First-principles data

orthorhombic ordered Al1.5Ga0.5SbBi [Fmm2], uniaxial [010] strain of -1% by HSE06 → computed band gap 0.74 eV
cubic InLiPtTi [F-43m] by mBJ → computed band gap 1.03 eV
tetragonal As2CaK2Mg [P-4m2] by N12 → computed band gap 1.12 eV
cubic Cu3LiTe4Ti [P-43m], (111) in-plane biaxial strain of +4.5% by HSEsol+SOC → computed band gap 1.66 eV [experiment: unstrained Cu3LiTe4Ti (P-43m): band gap 1.34 eV (powder, diffuse reflectance)]
orthorhombic ordered Ti2BiSb2.5As0.5 [Amm2], (010) in-plane biaxial strain of -2.4% by HSE06 → computed band gap 0.00 eV
monoclinic ordered Mg0.5Cd0.25Zn0.25Te [Cm], uniaxial [010] strain of -0.75% by SCAN → computed band gap 1.76 eV
monoclinic AlGaTe3 [Cc] by HSE06 → computed band gap 1.62 eV
Hf4C2SbP [P-6m2] by r2SCAN → computed band gap 0.00 eV